DFT results

Q: What does DFT-PBEsol give for cubic lanthanum hexaboride (Pm-3m) (P = 2.5 GPa) (remark: without LO-TO splitting)?
A: The highest-frequency Γ mode without LO–TO splitting is 1317 cm^-1.
Experiment gives LaB6 (Pm-3m) at ambient pressure a highest zone-centre phonon of 1234 cm⁻¹ (powder, Raman scattering).

Q: What does DFT-PBEsol give for a 2D sheet of W4S3O5 (remark: without LO-TO splitting)?
A: The highest-frequency Γ mode without LO–TO splitting is 669 cm^-1.

Q: What does DFT-PBE give for CaCdZn6S8 (P-42m) (remark: without LO-TO splitting)?
A: The highest-frequency Γ mode without LO–TO splitting is 339 cm^-1.

Task: estimate the PET-OMat-S+D3(BJ) (machine-learned potential) result for monoclinic Sb4S4BrI3 (Pm) (remark: without LO-TO splitting).
Answer: highest-frequency Γ mode without LO–TO splitting 313 cm^-1

Q: What does DFT (r2SCAN) give for tetragonal PbSrSn2O6 (P4/mmm) (remark: without LO-TO splitting)?
A: The highest-frequency Γ mode without LO–TO splitting is 754 cm^-1.

Q: What does MACE-MPA-0 (machine-learned potential) give for hexagonal In2GaYTe6 (P-6m2) (remark: without LO-TO splitting)?
A: The highest-frequency Γ mode without LO–TO splitting is 241 cm^-1.

Q: What does DFT-PBEsol give for tetragonal lithium antimonide (P4/mmm) (remark: without LO-TO splitting)?
A: The highest-frequency Γ mode without LO–TO splitting is 373 cm^-1.

Q: What does DFT-PBE give for cubic copper dialuminide (Fm-3m) (in the PtAl2 lattice) (remark: without LO-TO splitting)?
A: The highest-frequency Γ mode without LO–TO splitting is 230 cm^-1.

Q: What does DFT (r2SCAN) give for B2 MgAg (remark: without LO-TO splitting)?
A: The highest-frequency Γ mode without LO–TO splitting is 207 cm^-1.

Q: What does SevenNet-0 (machine-learned potential) give for CuZnO2 (P3m1) (remark: without LO-TO splitting)?
A: The highest-frequency Γ mode without LO–TO splitting is 487 cm^-1.

Task: estimate the DFT-PBE result for defect chalcopyrite zinc gallium selenide (under biaxial strain of +1% in the (001) plane) (remark: without LO-TO splitting).
Answer: highest-frequency Γ mode without LO–TO splitting 237 cm^-1
In experiments on unstrained ZnGa2Se4 (I-4), the highest zone-centre phonon is 259 cm⁻¹ (room-temperature Raman).

Task: estimate the GFN1-xTB (tight binding) result for a 2D sheet of niobium diselenide (biaxially strained in plane by +1%) (remark: without LO-TO splitting).
Answer: highest-frequency Γ mode without LO–TO splitting 257 cm^-1